First-principles data

When the Sc<sub>2</sub>GeHfO<sub>7</sub>(010) surface [Cm] (13.2 Å film) is calculated with r2SCAN+rVV10, the ionization potential (IP) is 6.93 eV.

We ran PET-OMat-S (machine-learned potential) on a Mn<sub>Mg</sub> center (next to 4 In and 8 Mg) in Mg<sub>6</sub>AgIn intermetallic [P4/mmm] (1 in 24) and found that its substitution energy E<sub>sub</sub> is 0.64 eV.

When Ti<sub>3</sub>Co intermetallic [Pm-3m] is calculated with r²SCAN (remark: doubtful: it includes the strain energy of another functional's geometry), the E<sub>form</sub> is 0.07 eV per atom.

When CuPt-ordered In<sub>0.5</sub>Ga<sub>0.5</sub>Sb [R3m] is calculated with GGA-PBE, the incompressibility is 39 GPa.

We ran PET-OMAD-S (machine-learned potential) on the (110) surface of Hf3TiC2N2 [P4mm] (9.1 Å film) and found that its E<sub>surf</sub> is 1.55 J m⁻².

We ran r²SCAN on a neutral Ga<sub>Se</sub> center in a sheet of GaSe (gallium monoselenide) (36-atom cell) (remark: doubtful) and found that its vacuum work function is 4.96 eV.

We ran r2SCAN+D3(BJ) on a Cl<sub>S</sub> center (site 5 of 7) in W<sub>2</sub>Mo<sub>2</sub>S<sub>7</sub>Te [P3m1] (1 in 21) and found that its theoretical HOMO-LUMO energy gap ΔE<sub>HL</sub> is 0.000 eV.

When Si substituting for Ga (site 1 of 2) in Ga2Al3As5 [Cm] (1 in 6) is calculated with r²SCAN, the theoretical max. energy gap near E<sub>F</sub> is 0.973 eV and the theoretical HOMO-LUMO energy gap ΔE<sub>HL</sub> is 0.000 eV.

We ran HSE06@PBE on Pb2SeTe [P4mm] and found that its theoretical band gap is 0.68 eV. When PbSe0.5Te0.5 (alloy, Fm-3m) is measured, the band gap is 0.3 eV (300 K, optical gap).

We ran GGA-PBE on titanium tin telluride (TiSnTe<sub>4</sub>) [Imma] and found that its volume is 31.9 A^3/atom.

When the TiNbGe<sub>2</sub>Si<sub>2</sub>(100) surface [C2] (8.5 Å film) is calculated with r²SCAN (remark: doubtful: the k-mesh, or the interpolation on it, may be too coarse), the DOS within ~0.2 eV of E<sub>F</sub> is 0.550 states/eV per atom.

When SnGeSi6 [Cm] is calculated with GW (G0W0 from PBE), the theoretical band gap is 0.82 eV.

When D022 niobium trialuminide is calculated with LDA, the unit cell dimension a is 3.797 Å and the unit-cell edge length c is 8.520 Å. In the lab, it shows a = 3.841, c = 8.641 Å.

When a neutral v<sub>Li</sub> center (site 2 of 6) in Li<sub>11</sub>Mg intermetallic [P-6m2] (48-atom cell) is calculated with GGA-PBEsol, the average outward relaxation of the first-neighbor shell around the defect is 0.017 Å and the largest displacement of a host atom is 0.951 Å.

When cobalt silver antimonide (Co<sub>3</sub>Ag<sub>3</sub>Sb<sub>2</sub>) [P4mm] is calculated with GGA-PBEsol, the unit cell dimension a is 3.957 Å and the unit-cell edge length c is 7.974 Å.

When MgCdZnO3 [P3m1] is calculated with GGA-PBE, the incompressibility is 146 GPa.

We ran GGA-PBEsol on the (001) surface plane of PdSi (palladium monosilicide) [P4/nmm] (20.1 Å film) (remark: doubtful: it includes the strain energy of another functional's geometry) and found that its E<sub>surf</sub> is 1.24 J m⁻².

When a (11-20)-cut slab of CoPd intermetallic (about 8 Å thick) is calculated with GGA-PBE, the vacuum work function is 4.63 eV.

When the (100) surface of Ga5P2As2Sb [Imm2] (6.0 Å film) is calculated with GGA-PBEsol, the vacuum work function is 4.73 eV.

When the hexagonal close-packed elemental ruthenium(10-10) surface (14.1 Å film) is calculated with EAM (force field), the E<sub>surf</sub> is 2.93 J m⁻².

We ran r²SCAN on a neutral Ge-on-Si antisite in SnSiGe2 [R3m] (28-atom cell, from the pure elements) (remark: doubtful: it includes the strain energy of another functional's geometry) and found that its defect formation enthalpy ΔH<sub>f</sub> is -0.18 eV.

When a Zn<sub>Ga</sub> center in ordered In<sub>0.5</sub>Ga<sub>0.5</sub>Se [P-3m1] (under -1.2% of biaxial strain in the (0001) plane, 1 in 8) is calculated with MACE-MPA-0+D3(BJ) (machine-learned potential), the substitution energy E<sub>sub</sub> is 0.59 eV.

We ran HSE on a neutral H vacancy in H2NiO2 [P-3m1] (45-atom cell) and found that its theoretical max. energy gap near E<sub>F</sub> is 4.090 eV, its theoretical HOMO-LUMO energy gap ΔE<sub>HL</sub> is 0.000 eV, its net μ<sub>spin</sub> per cell is 17 μ_B and its largest single-site spin moment (m<sub>max</sub>) is 1.732 μ_B. In the lab, undoped H2NiO2 (P-3m1) shows a band gap of 3.5 eV (powder, UV-Vis diffuse reflectance edge).

We ran LDA on a sheet of BiInTe3 [C2/m] (2 layers) (remark: doubtful: the cells may differ in a second way, such as a distortion that only some of them made, so their differences needn't come from the stated change) and found that its EA is 5.38 eV.